Computed values

According to HSE06, BaBePH [P3m1] has a calculated direct gap E$_g$,dir of 2.766 eV.

When unstrained InSe (gamma (layered), R3m) is measured, the highest zone-centre phonon is 227 cm⁻¹ (Raman). According to HSE06+D3, InSe [C2/m] (biaxially strained by -0.75% in the (100) plane) (remark: without LO-TO splitting) has a top zone-centre optical mode of 229 cm^-1.